Calculated properties

Crystal & Symmetry & Functional & Average volume per atom [Å3/atom] & expt. \\
\hline
ordered Rb$_{0.5}$Na$_{0.5}$LiO & P4/nmm, no. 129 & r2SCAN & 13.1 & - \\
LiOsWO6 & R3 & HSE06 & 11.1 & - \\
FeAgBa$_2$S$_4$ & P2$_1$/m, no. 11 & r2SCAN+rVV10 & 25.0 & - \\
TcFeLiO$_4$ & Imma, no. 74 & HSE06 & 10.6 & - \\
FeRb$_2$F$_5$ & Pnma, no. 62 & r2SCAN+U & 16.4 & volume = 16.48 Å³/atom (diffraction) \\
CoFeF6 & P21/c & PBE & 13.8 & - \\
Na2ZrS3 & Imm2 & rev-vdW-DF2 & 20.8 & - \\
PdMgCa & Pnma, no. 62 & r2SCAN & 22.4 & - \\
Co$_3$Na$_5$O$_8$ & C2/m, no. 12 & r2SCAN & 9.7 & - \\
CaCu5-type Co$_5$Th & - & r2SCAN & 14.1 & volume = 14.43 Å³/atom (diffraction) \\
FeCo7H & F-43m & r2SCAN & 10.0 & - \\
Ru$_2$SrGe$_2$ & Fddd, no. 70 & r2SCAN & 20.5 & - \\
LiCrF4 & I41md & r2SCAN+U & 10.4 & - \\
YMgSi & P-62m & r2SCAN & 21.6 & - \\
NiTi$_4$Sb$_4$ & C2/m, no. 12 & r2SCAN & 20.2 & - \\
Ba3MnS5 & P63/m & r2SCAN+rVV10 & 25.1 & - \\